magnesium aluminum carbide (Mg2AlC) (P-3m1, No. 164)
functional: r2SCAN+rVV10
E_f: -0.05 eV per atom

TiSiS4 (I-4)
functional: r2SCAN+D4
E_f: -0.98 eV per atom

Li3BaHg2 (P6/mmm)
functional: r²SCAN
E_f: -0.37 eV per atom

Ga4CuAs3S2 (I-4m2, No. 119)
functional: HSE
E_f: -0.53 eV per atom

TiBaSi2O7 (P4bm, No. 100)
functional: r²SCAN
E_f: -3.22 eV per atom

tungsten palladium phosphide (WPdP8) (P-31c, No. 163)
functional: r²SCAN
E_f: -0.26 eV per atom

beta-gallium oxide hydroxide (Pmn2_1, No. 31)
functional: r²SCAN
E_f: -1.71 eV per atom
experiment: GaO(OH) (Pnma): formation enthalpy = -705.1 kJ/mol (powder, from solubility measurements and heat-capacity entropy)

ordered ZnSn0.5Ge0.5N2 (Pc, No. 7)
functional: r²SCAN
E_f: -0.21 eV per atom